DFT results

At the DFT-r2SCAN level, Ta$_{9}$Fe$_{21}$Al$_{10}$ (space group P4/mmm) (remark: the magnetic order is undecided) shows a magnetization M of 0.2 μB/atom. At the DFT-r2SCAN level, KTi₆Bi₂ (space group P4/mmm, tetragonal) (remark: the magnetic order is undecided) shows a magnetization M of 0.1 μB/atom. According to r²SCAN+rVV10, Hf2OS3 (space group P21/m) has a magnetization M of 0.0 μB/atom. At the DFT-r2SCAN level, Y2MgHf6O16 (space group R-3) shows a magnetization M of 0.0 μB/atom. At the DFT-r2SCAN level, L12-ordered Fe$_{3}$Pt shows a magnetization M of 2.3 μB/atom. Experimentally, it has a saturation moment per atom of 2.15 μB. At the r²SCAN+U level, Lu$_{3}$BiTi$_{4}$O$_{14}$ (space group R$\bar{3}$m) shows a magnetization M of 0.0 μB/atom. According to r²SCAN+rVV10, AuBSe$_{2}$ (space group I$\bar{4}$2d) has a magnetization M of 0.0 μB/atom. At the DFT-r2SCAN level, Fe$_{2}$SnS$_{4}$ (space group P$\bar{4}$2m) shows a magnetization M of 0.0 μB/atom. At the DFT-r2SCAN level, Hf$_{2}$Nb$_{3}$Cu$_{2}$ (space group I4/mmm) shows a magnetization M of 0.0 μB/atom. According to r²SCAN+rVV10, SrThAsN (space group F$\bar{4}$3m) has a magnetization M of 0.0 μB/atom. At the DFT-r2SCAN level, yttrium monoarsenide (YAs) (space group P6$_{3}$/mmc) shows a magnetization M of 0.0 μB/atom. According to rev-vdW-DF2, TiSCl (space group Pmmn) has a magnetization M of 0.0 μB/atom. At the DFT-r2SCAN level, MgNbO$_{3}$ (space group R3c) shows a magnetization M of 0.2 μB/atom. According to DFT-HSE06, Rb$_{2}$WO$_{3}$(TeO$_{3}$) (space group P2$_{1}$3) has a magnetization M of 0.0 μB/atom. At the DFT-r2SCAN level, tin antimonide (SnSb) (space group P6$_{3}$/mmc) shows a magnetization M of 0.0 μB/atom. At the DFT-r2SCAN level, Al$_{2}$Ti$_{5}$Si$_{2}$N$_{10}$ (space group P$\bar{3}$m1) shows a magnetization M of 0.0 μB/atom. At the r²SCANh level, KHI$_{2}$ (space group Pmn2$_{1}$) shows a magnetization M of 0.0 μB/atom. According to DFT-r2SCAN, Os2IrB6 (space group Cmcm) has a magnetization M of 0.0 μB/atom. At the PBE0 level, hafnium zirconate (HfZrO$_{4}$) (space group Cmmm) shows a magnetization M of 0.0 μB/atom. According to vdW-DF3-opt2, Ti$_{2}$Nb$_{2}$C$_{3}$Cl$_{2}$ (space group P$\bar{3}$m1) has a magnetization M of 0.0 μB/atom. At the vdW-DF-cx level, NbGeSb (space group P4/nmm) shows a magnetization M of 0.0 μB/atom. According to r²SCAN+rVV10, SrCa$_{3}$Al$_{2}$Ge$_{2}$O$_{12}$ (space group Pm) (remark: the magnetic order is undecided) has a magnetization M of 0.1 μB/atom. At the DFT-PBEsol level, NaSc₃S₄ (space group R3̄m, rhombohedral) shows a magnetization M of 0.0 μB/atom. According to DFT-r2SCAN, α-sodium aluminum dioxide has a magnetization M of 0.0 μB/atom.